Calculated properties

[r2SCAN] ReWC (P63mc, #186): volume = 12.0 Å³/atom
[r2SCAN] HfSbN (R-3m, #166): volume = 21.2 Å³/atom
[PBEsol] Ga4MoTi3 (I4/mmm, #139): volume = 14.9 Å³/atom
[r²SCAN+rVV10] RhLi4H5 (I4/m, #87): volume = 7.8 Å³/atom; vs expt.: RhLi4H5 (Cmcm): volume = 7.78 Å³/atom (diffraction)
[r²SCAN+U] Y7HfGeW7O32 (P1, #1): volume = 12.6 Å³/atom
[r²SCAN+rVV10] PtZn35Te36 (Pmm2, #25): volume = 28.1 Å³/atom
[r²SCAN+rVV10] K2PdAs2 (Cmcm): volume = 26.1 Å³/atom
[r2SCAN] Sc4GeSe3 (Pnnm, #58): volume = 20.7 Å³/atom
[r2SCAN] PbCd4Zr5B8 (P-6m2, #187): volume = 14.6 Å³/atom
[r²SCAN+rVV10] TlCuSc2SeS3 (P2/m): volume = 21.0 Å³/atom
[r2SCAN] Sn2Ti6C (Fm-3m, #225): volume = 16.3 Å³/atom
[r2SCAN] CuW25Si49 (I4mm, #107): volume = 13.4 Å³/atom